Computed values

Task: estimate the HSE06 result for W₃Ru in No. 221 (remark: doubtful: it includes the strain energy of another functional's geometry).
Answer: formation energy per atom 0.37 eV atom⁻¹

In experiments on BaSi2 (Pnma), the formation enthalpy is -140 kJ/mol (powder, Knudsen effusion vapour pressures).
Task: estimate the PBEsol result for orthorhombic BaSi₂.
Answer: formation energy per atom -0.40 eV atom⁻¹